Calculated properties

| formula | space group | system | theory | remark | result | experimental value |
|---|---|---|---|---|---|---|
| Ag4MgNi3O8 | R-3m | - | r2SCAN | - | density 6.94 g/cm³; energy above competing phases -22 meV/atom; cohesive energy 4.14 eV/atom; states at Fermi level 0.18 per eV per atom | - |
| tetragonal TcZn2CdMg12Te16 | #121 | - | r2SCAN+rVV10 | - | bulk modulus 40 GPa | - |
| trigonal Ir11La4 | #164 | - | r2SCAN+rVV10 | - | formation energy -0.6 eV/atom | - |
| rhombohedral SnNaP | #160 | - | r2SCAN+rVV10 | - | volume 26 Å³/atom | - |
| monoclinic Mn3La4O12 | #14 | - | r2SCAN | - | volume 12 Å³/atom | - |
| YAlB2O6 | C2/c | - | r2SCAN | - | bulk modulus 225 GPa | - |
| Pt3InSn5 | Imm2 | (031) surface | r2SCAN | - | surface energy 0.6 J/m2 | - |
| Au | Cmmm | - | r2SCAN+rVV10 | - | volume 19 Å³/atom | Au (Fm-3m): volume 16.88 Å³/atom (293 K, diffraction) |
| tetragonal HfCu4Te4 | #121 | - | r2SCAN+rVV10 | - | net magnetic moment 0.0 μB/atom | - |
| argutite (GeO2) | - | start: HSE06 | G0W0 from HSE06 with spin-orbit coupling | - | calculated band gap 4.8 eV | band gap 4.6 eV (rutile, single crystal, spectroscopic ellipsometry) |
| LaI | P-6m2 | - | r2SCAN | - | calculated band gap 0.0 eV | - |
| Pr4Th3Ni3 | P63mc | interstitial N | r2SCAN | 4f moments left out | change of the cell's net moment with one N atom added 0.00 μB | - |
| orthorhombic InHg2Au2Pd9Sb2 | #65 | - | r2SCAN | - | volume 18 Å³/atom | - |
| CaBi4Ti4O15 | Cmc21 | - | HSE06 | - | calculated band gap 4.0 eV | band gap 3.36 eV |
| triclinic CsHS4 | #1 | - | HSE06 | - | calculated least direct gap 2.98 eV; calculated band gap with spin-orbit coupling 2.78 eV | - |
| cubic Ga2Ti6O | #225 | H_i | r2SCAN, against HSE06's band edges | - | formation energy of interstitial H⁺ at the valence-band top -0.42 eV | - |